DFT results

Formula, Symmetry, Theory, Result, experiment
rock-salt TiN, Fm-3m, r2SCAN, calculated density 5.42 g/cm³; cohesive energy per atom 6.68 eV/atom; density of states at the Fermi level 0.41 per eV per atom, "density 5.4 g/cm³ (cubic (fcc)), cohesive energy 6.7 eV per atom (rock-salt)"
Th3PaO8, P4/mmm, r2SCAN, calculated band gap 0.0 eV, -
AgPS₃, C2/m, r²SCANh, calculated minimum direct energy gap 2.60 eV; calculated density 3.50 g/cm³; signed distance to the hull of all other phases (positive above) 4 meV per atom, -
LiYBr2Cl2, I-4, r²SCANh, enthalpy of formation -2.2 eV/atom, -
CaMnSi, Pnma, r2SCAN, maximum atomic magnetic moment μ_max 3.88 μ_B; magnetic polarization J 0.00 T; E(lowest non-FM order) − E(FM) -251 meV per magnetic atom, "CaMnSi (P4/nmm): ordered moment 2.84 μB (powder, for Mn, neutron diffraction)"
Hg₂CuAsS₄, Cm, HSE06, calculated band gap 2.0 eV, -
EuSeO₃, P1̄, "the Hubbard-I limit (on PBEsol, with multiplets scaled to measurement)", Hubbard-I f-ion valence 2, -
Tl₂PS₃, P1̄, r²SCAN+rVV10, mean atomic volume 27 Å^3/atom, Tl2PS3 (Pbca): volume 25.91 Å³/atom (diffraction)
Li3ScBi2, Pn-3m, r²SCAN+rVV10, enthalpy of formation -0.6 eV/atom, -
Mg3Fe2O4(OH)4, P-3m1, r²SCAN+rVV10, maximum atomic magnetic moment μ_max 3.51 μ_B; magnetic polarization J 0.00 T; E(lowest non-FM order) − E(FM) -284 meV per magnetic atom, -
Cr₃MnS₆, R3, r2SCAN, calculated density 3.86 g/cm³; cohesive energy per atom 4.11 eV/atom; density of states at the Fermi level 0.407 per eV per atom, -
MgNi2Be, P4/mmm, r2SCAN, K_0 134 GPa, -
CdCaO₂, I4₁/amd, r²SCANh, calculated minimum direct energy gap 3.44 eV; calculated density 5.78 g/cm³; signed distance to the hull of all other phases (positive above) -1 meV per atom, "Cd0.5Ca0.5O (alloy, Fm-3m): optical gap 2.83 eV"
K2P3, Fmmm, HSEsol, enthalpy of formation -0.5 eV/atom, -
AlBeLi₂NaS₄, P2₁, r²SCANh, lowest optical phonon frequency at Γ 100 cm⁻¹; maximum phonon frequency ω_max at the Gamma point (no NAC) 560 cm⁻¹, -
filled skutterudite Fe₄SmP₁₂, -, r2SCAN, rigidity modulus 128.8 GPa; elastic modulus (E) 307 GPa, -
NiBa₄SbO₈, Cmmm, r²SCAN+U, maximum atomic magnetic moment μ_max 1.22 μ_B; magnetic polarization J 0.00 T; E(lowest non-FM order) − E(FM) -14 meV per magnetic atom, -
Ca₃Ba₃Sb₄, Pmc2₁, r2SCAN, enthalpy of formation -1.2 eV/atom, -
Pt₂PrSi₂, P4/nmm, PBE, mean atomic volume 18 Å^3/atom, -
KI, P63/mmc, PBE, calculated minimum direct energy gap 3.78 eV, "KI (rocksalt, Fm-3m): band gap 6.2 eV"
titanium monoboride (TiB), Cmcm, r2SCAN, rigidity modulus 203 GPa; elastic modulus (E) 463 GPa, TiB (Pnma): Young's modulus 467 GPa
LuNaO₂, R3̄m, r2SCAN, calculated density 7.28 g/cm³; signed distance to the hull of all other phases (positive above) -141 meV per atom, -
RuNiK₂H₆, Fm3̄m, r²SCAN+rVV10, calculated band gap 0.5 eV, -
LiSrCrN3, P21, r2SCAN, net magnetic moment μ 0.0 μB per atom, -